DFT results

DFT-PBEsol run on MnTe (Cmc2₁) finished: highest spin magnetic moment among all atomic sites = 3.923 μ_B; vs expt.: MnTe (NiAs type, P63/mmc): ordered moment 5 μB (for Mn)
DFT-HSE06 run on SnNiPF (P4/mmm), 8 GPa (remark: doubtful: the cells may be in different spin or electronic states, so their differences needn't come from the stated change) finished: highest spin magnetic moment among all atomic sites = 0.862 μ_B
DFT-r2SCAN run on Fe₃CoZr₂O₈ (C2/c) finished: highest spin magnetic moment among all atomic sites = 3.610 μ_B
HSEsol run on Cs2NiO2 (I4/mmm) finished: highest spin magnetic moment among all atomic sites = 1.387 μ_B
DFT-PBEsol run on Ba₂CuCrF₈ (Fmmm), under biaxial strain of +1.5% in the (100) plane finished: highest spin magnetic moment among all atomic sites = 3.458 μ_B
DFT-PBE run on TiVO₃ (R3̄), under biaxial strain of -1% in the (112̄0) plane finished: highest spin magnetic moment among all atomic sites = 1.546 μ_B, total energy per atom referenced to zero strain = 1.929 meV per atom, ⟨σ_∥⟩ (tension positive) = -2.908 GPa
DFT-PBEsol run on orthorhombic PVO₄ (Cmcm), ferromagnetic order finished: highest spin magnetic moment among all atomic sites = 1.869 μ_B; vs expt.: PVO4 (Cmcm): ordered moment 0.8 μB (for V, 2 K, neutron powder diffraction)
DFT-PBEsol run on Ti₂CoCu (P4/mmm), under biaxial strain of +0.5% in the (100) plane (remark: doubtful) finished: highest spin magnetic moment among all atomic sites = 0.420 μ_B
DFT-PBE run on Pb₄MnS₂Te₃ (C2/m) finished: highest spin magnetic moment among all atomic sites = 4.660 μ_B
DFT-PBE run on Ta₄Co₇P₆ (Im3̄m) finished: highest spin magnetic moment among all atomic sites = 0.640 μ_B
WC run on MnSe (I-4m2) finished: highest spin magnetic moment among all atomic sites = 3.904 μ_B
HSE03 run on W₂CoSi (F4̄3m) finished: highest spin magnetic moment among all atomic sites = 1.566 μ_B